First-principles data

BaFe₂TiO₆ (space group R3, rhombohedral) | rigid-ion Morse (force field) | lowest Γ-point phonon frequency excluding acoustic modes (imaginary reported as negative) 117.9 cm⁻¹
CsCd4P3 (space group R-3m) | r2SCAN meta-GGA | bulk elastic modulus 44 GPa
MgAl4SnN6 (space group Cm) | PET-OMAD-S (machine-learned potential) | bulk elastic modulus 168 GPa
cubic NaNbO₃ | DFT (PBE) | ΔE_f -2.49 eV/atom [expt.: NaNbO3 (orthorhombic, Pbcm): formation enthalpy -1287 kJ/mol (298 K)]
LaFeS3 (space group Pm-3m) | DFT (PBEsol) | DOS near E_F (about ±0.2 eV) 0.788 states/eV per atom | electron spin polarization in an energy window around E_F -70.66 % | largest local spin magnetic moment μ_spin 2.215 μB
Sn₄HfGe₃ (space group P3m1, trigonal) | DFT-LDA | cell volume per atom 29.4 A^3/atom
Bi2RuFeO6 (space group R3), -0.8% uniaxial strain along [0001] | DFT (PBE) | mean transverse normal strain 0.184 %
CrTi₂HfN₄ (space group P2/m, monoclinic), +1.6% (001) biaxial strain, out-of-plane dimension fixed | PET-OMat-S (machine-learned potential) | strain energy per atom 8.690 meV per atom | average in-plane stress (σ_xx + σ_yy)/2 (tensile > 0) 8.382 GPa
LuYNi4Si4 (space group C2/m) | DFT (PBEsol) | lattice parameter a 10.18 angstrom | b-axis lattice constant 3.905 angstrom | cell length c 7.810 angstrom | mass per unit volume 7.077 g/cm³ | mean nearest-neighbour (NN) spacing 2.410 angstrom | lattice parameter β (conventional cell) 112.5 deg
D022 TaAl₃, uniaxially strained by +2% along [001] | EAM (force field) | cell volume per atom 16.9 A^3/atom [expt.: unstrained TaAl3 (I4/mmm): volume 15.75 Å³/atom (293 K, diffraction)]
PdPt₂Te₃ (space group Cmc2₁, orthorhombic) | DFT (PBE) | lattice parameter a 4.228 angstrom | b-axis lattice constant 22.12 angstrom | cell length c 5.681 angstrom | mass per unit volume 10.99 g/cm³ | mean nearest-neighbour (NN) spacing 2.785 angstrom
AlInO3 (space group R-3c) | SevenNet-l3i5 (machine-learned potential) (remark: without LO-TO splitting) | maximum zone-center phonon frequency (no LO-TO splitting) 697 cm⁻¹
TiNbMoSi₆ (space group P2, monoclinic) | r2SCAN meta-GGA | cell volume per atom 13.9 A^3/atom
TaNbW₂S₄Se₄ (space group P6̄m2, hexagonal), (0001) biaxial strain, ε = +1.6% | PBE+D3(BJ) | lattice parameter a 3.343 angstrom | cell length c 24.55 angstrom | mass per unit volume 7.586 g/cm³ | mean nearest-neighbour (NN) spacing 2.511 angstrom | shortest Se–neighbor distance in the first coordination shell 2.546 angstrom | longest center-to-vertex distance in the Se coordination polyhedron 2.547 angstrom
ZrSSe (space group P6̄m2, hexagonal), cell parameters taken from MoSSe | DFT-LDA | DOS near E_F (about ±0.2 eV) 0.579 states/eV per atom
CdSiO₃ (space group Imm2, orthorhombic), cell parameters taken from ZnSiO₃ | r2SCAN meta-GGA | m_e* 0.39 m_0